First-principles data

At the r2SCAN level, Cs2AgBiBr6 in Fm-3m shows a r2SCAN gap without the coupling of 1.61 eV. As measured, it has a band gap of 1.9 eV (double perovskite).
At the r2SCAN level, HfGe(BO3)2 in R-3 shows a r2SCAN gap without the coupling of 4.03 eV.
According to r2SCAN, Sc2O3 in R-3 has a r2SCAN gap without the coupling of 4.67 eV. In the lab, Sc2O3 (Ia-3) shows a band gap of 6.0 eV (approximate).
According to r2SCAN, C24H36F3NO2 in P1 has a r2SCAN gap without the coupling of 4.29 eV.
At the r2SCAN level, Cs2LuP2S7 in C2 shows a r2SCAN gap without the coupling of 2.63 eV.
At the r2SCAN level, ordered Sn0.5Si0.5F3 in C2/c shows a r2SCAN gap without the coupling of 5.52 eV.
According to r2SCAN, InGeF3 in P2_1 has a r2SCAN gap without the coupling of 2.07 eV.
According to r2SCAN, BaSnSiS4 in P2_1/m has a r2SCAN gap without the coupling of 2.10 eV.
At the r2SCAN level, YScWO6 in P-31c shows a r2SCAN gap without the coupling of 3.77 eV.
According to r2SCAN, Mg4N2S in Cmcm has a r2SCAN gap without the coupling of 2.00 eV.
At the r2SCAN level, InAsO3 in Pnma shows a r2SCAN gap without the coupling of 2.60 eV.
According to r2SCAN, Cs2Pt(SeO3)2 in C2/m has a r2SCAN gap without the coupling of 2.11 eV.
At the r2SCAN level, Ca11(CN2)2N6 in P4_2/mnm shows a r2SCAN gap without the coupling of 1.14 eV.
According to r2SCAN, C4H16Cl6N2Ti in Pnnm has a r2SCAN gap without the coupling of 2.55 eV.
According to r2SCAN, ordered W0.75Mo0.25Se2 in P-6m2 has a r2SCAN gap without the coupling of 1.06 eV.
At the r2SCAN level, BaSnS2 in Pmn2_1 shows a r2SCAN gap without the coupling of 1.08 eV. When BaSnS2 (monoclinic, P21/c) is measured, the band gap is 2.4 eV.
According to r2SCAN, AgInMo2O8 in P-3m1 has a r2SCAN gap without the coupling of 3.43 eV. Measurements on AgInMo2O8 (phase not stated) find an optical gap of 2.25 eV (powder, nanostructure, hydrothermal nanosheets, from absorption edge, UV-vis diffuse reflectance).
At the r2SCAN level, La3MgAlSe7 in P6_3 shows a r2SCAN gap without the coupling of 2.43 eV.
At the r2SCAN level, NaCuI2Br6 in P-1 shows a r2SCAN gap without the coupling of 0.10 eV.
According to r2SCAN, BaSr2Al2As4 in C2/m has a r2SCAN gap without the coupling of 0.57 eV.
According to r2SCAN, NaLi5Br6 in C2/m has a r2SCAN gap without the coupling of 5.64 eV.
At the r2SCAN level, Ca2LaPaSe6 in R3 shows a r2SCAN gap without the coupling of 1.92 eV.
At the r2SCAN level, Na2TlSbF6 in R3 shows a r2SCAN gap without the coupling of 4.58 eV.
At the r2SCAN level, Tl3(SeO4)F in P-43m shows a r2SCAN gap without the coupling of 2.82 eV.
At the r2SCAN level, FrLi3Te2 in C2/m shows a r2SCAN gap without the coupling of 2.96 eV.
According to r2SCAN, Hg2GeSe4 in I-4 has a r2SCAN gap without the coupling of 0.80 eV. Measurements on Hg2GeSe4 (I-4) find a band gap of 1.17 eV (powder, UV-vis diffuse reflectance).
At the r2SCAN level, rock-salt ScN in Fm-3m shows a r2SCAN gap without the coupling of 0.33 eV. Experiment gives it a band gap of 0.9 eV.
According to r2SCAN, AgCd2AlS4 in I-42m has a r2SCAN gap without the coupling of 1.80 eV.
According to r2SCAN, RbTaH2Cl8 in P-1 has a r2SCAN gap without the coupling of 3.18 eV.
At the r2SCAN level, Tl2HgGeTe4 in I-42m shows a r2SCAN gap without the coupling of 0.18 eV.
According to r2SCAN, Rb2N2Te in C2/c has a r2SCAN gap without the coupling of 1.84 eV.
According to r2SCAN, Li3AlF6 in C2/c has a r2SCAN gap without the coupling of 9.02 eV.